Simulation summary

PBEsol run on Ge2PdPt (Pmc21, orthorhombic), (010) slab, 12.3 Å film finished: E_vac − EF = 4.79 eV
LDA run on β-GaS (P63/mmc, hexagonal), Cd incorporated on the Ga sublattice, 6.25% Cd (remark: doubtful: the moment doesn't fit the electron count, so bands are partly filled on this k-mesh) finished: theoretical widest DOS gap near the Fermi level EF = 1.027 eV, theoretical energy of the lowest unoccupied state relative to the highest occupied state = 0.000 eV; vs expt.: undoped GaS (P63/mmc): band gap = 2.5 eV
LDA run on SSnTe (P3m1, trigonal), nanosheet, 4 layers finished: density of states within about 0.2 eV of the Fermi energy = 0.357 states/eV per atom
HSE06 run on SeTl (I4/mcm, tetragonal), (101) slab, 10.3 Å film finished: theoretical smallest direct gap = 1.392 eV; vs expt.: bulk SeTl (I4/mcm): smallest direct gap = 1.05 eV (along c, polarised optical measurement)
PBEsol run on HfN2Zr (P4/mmm, tetragonal), (110) slab, 9.1 Å film finished: density of states within about 0.2 eV of the Fermi energy = 0.438 states/eV per atom
PBE run on YScTa2O8 (P2) (remark: doubtful: it includes the strain energy of another functional's geometry) finished: formation energy = -3.28 eV per atom
PBEsol run on Al2InO6Sc (P21/c, monoclinic) finished: formation energy = -2.66 eV per atom
PET-OMat-S (machine-learned potential) run on Co4Mo3Si4V (P-43m, cubic) finished: atomic volume = 14.0 Å^3/atom